Calculated properties

crystal; space group; case; method; remark; result; experiment
SrRh₂P₂; I4/mmm; neutral P on the Rh site (P_Rh), supercell size: 25 atoms; HSE06; -; electronic DOS in a window of about ±0.4 eV centered on the Fermi energy 0.330 states/eV per atom; -
Ni₂CuAl₂; R3m; (112̄0) facet, 9.3-Å-thick slab; PBEsol; -; work function 4.4 eV; -
NiGaSi₂O₆; R3; -; HSE06; -; highest spin moment of any atom 1.601 μB; -
Cd2Zn4S3Se3; Pmm2; neutral Cd vacancy (next to 2 S and 2 Se), 24-atom cell, from the pure elements; PBEsol; -; formation energy E_f 3.4 eV; -
TiCuSn₄; P4/mcc; substitutional W impurity at the Ti site (W_Ti), 1 of 4 replaced; r2SCAN+SOC; -; substitution energy E_sub 1.1 eV; -
Ruddlesden-Popper barium orthostannate; -; -; SevenNet-0 (machine-learned potential); -; cell volume per atom 17 Å³/atom; volume = 16.17 Å³/atom (diffraction)
Ni2AuIn2; P4/mbm; -; r2SCAN+rVV10; -; electronic DOS in a window of about ±0.2 eV centered on the Fermi energy 0.487 states/eV per atom; -
Ba₃Au₄Al₄; I4̄2m; substitutional Sr impurity at the Ba site (Sr_Ba), 1 of 9 replaced; r2SCAN; doubtful: it includes the strain energy of another functional's geometry; substitution energy E_sub -0.2 eV; -
Sc₅ZrRu₆; Immm; -; LDA; -; electronic DOS in a window of about ±0.4 eV centered on the Fermi energy 0.838 states/eV per atom; -
BaMgAu; P4/nmm; (101) surface, 7.9 Å film; HSE06; -; work function 3.3 eV; -
NaInSe₂; R3̄m; -; LAK; doubtful: it includes the strain energy of another functional's geometry; heat of formation -1.0 eV/atom; -
NaBi₂TaO₆; R3; substitutional Zr impurity at the Ta site (Zr_Ta), 1 of 4 replaced; HSE03; -; "calculated maximum bandgap in the neighbourhood of the Fermi energy 2.891 eV; calculated electronic gap between occupied and empty levels 0.747 eV; net spin magnetization integrated over the cell 1 μB; highest spin moment of any atom 0.167 μB"; -
MgNi₂Si₂; I4/mmm; -; HSEsol; -; electronic DOS in a window of about ±0.4 eV centered on the Fermi energy 0.374 states/eV per atom; -
CuIn₂S₂Se₂; C2; substitutional As impurity at the Se site (As_Se), 1 of 10 replaced; PBEsol; -; electronic DOS in a window of about ±0.4 eV centered on the Fermi energy 0.509 states/eV per atom; -
ordered Sr₀.₈Ca₀.₂O; I4/m; (001) facet, 5.1-Å-thick slab; HSE06; -; "average nearest-neighbour interatomic distance 2.399 Å; slab thickness between the outermost nuclei 2.561 Å; min. internuclear distance 2.277 Å"; -
IrRhNi₂; I4̄m2; substitutional Pd impurity at the Rh site (Pd_Rh), 1 of 9 replaced; PET-OMAD-S (machine-learned potential); -; substitution energy E_sub 0.5 eV; -
Hf₄ZrC₄N; R3m; -; HSE06; -; electronic DOS in a window of about ±0.4 eV centered on the Fermi energy 0.117 states/eV per atom; -
YbCr₄Al₈; I4/mmm; substitutional Co impurity at the Cr site (Co_Cr), Co doping level: 12.5%; PBEsol; doubtful; "cell length a 8.795 Å; cell length c 5.024 Å; average distance from the dopant site to its 10 nearest neighbors 2.570 Å; change in average atomic volume -0.311 %"; -
SrCa₂Al; P4/mmm; (110) facet, 8.0-Å-thick slab; r2SCAN; -; work function 2.9 eV; -
CaLa₂CoBi; P2/m; substitutional Sr impurity at the La site (Sr_La), 1 of 12 replaced; PBEsol; -; substitution energy E_sub 0.6 eV; -
BaCa₂Mg; P4/mmm; -; r2SCAN+D3(BJ)-ATM+SOC; -; electronic DOS in a window of about ±0.4 eV centered on the Fermi energy 1.142 states/eV per atom; -
Zr₅C₃N₂; R3̄m; neutral N vacancy (V_N), 40-atom host supercell, chemical potentials taken from the elemental phases; PET-MAD-S 1.6 (machine-learned potential); -; formation energy E_f 3.5 eV; -
MgZrZn₂; Fm3̄m; (110) facet, 16.1-Å-thick slab; GAM; -; work function 4.1 eV; -
Sr₂Cu; I4/mmm; (101) facet, 11.0-Å-thick slab; rev-vdW-DF2; -; electronic DOS in a window of about ±0.2 eV centered on the Fermi energy 0.879 states/eV per atom; -
ordered Ta₀.₅Nb₀.₅C; P6̄m2; substitutional Sn impurity at the Nb site (Sn_Nb), 1 of 8 replaced; PBEsol; doubtful; electronic DOS in a window of about ±0.4 eV centered on the Fermi energy 0.351 states/eV per atom; -
Nb₅Mo₄Ru; P4/mmm; (110) facet, 9.0-Å-thick slab; HSE06; -; electronic DOS in a window of about ±0.2 eV centered on the Fermi energy 0.653 states/eV per atom; -
Pb₃Zn₂S₅; C2/m; -; r2SCAN; -; electron band mass 0.23 m_e; -
Ga₂AlNP₂; P3m1; -; PET-OMAD-S (machine-learned potential); -; "Voigt–Reuss–Hill shear modulus 46.12 GPa; Hill Young's modulus E_H 119.2 GPa; stiffness matrix element C11 149.6 GPa; stiffness matrix element C12 67.50 GPa; stiffness matrix element C13 55.64 GPa; stiffness matrix element C33 212.1 GPa"; -
In₂GaP₂As; P3̄m1; (112̄0) facet, 9.5-Å-thick slab; HSE06; doubtful: it includes the strain energy of another functional's geometry; γ_surf 0.3 J/m²; -
Mo₃Co₂NiSi₃; P3m1; (112̄0) facet, 7.6-Å-thick slab; MS-B86bl; -; work function 4.4 eV; -
Si₆CGe₅; P1; -; r2SCAN; -; "cell length a 5.333 Å; unit cell dimension b 6.516 Å; cell length c 7.564 Å"; -
Ti2Pd2AlSb; I-42d; (110) surface, 4.3 Å film; MACE-MPA-0 (machine-learned potential); -; γ_surf 1.2 J/m²; -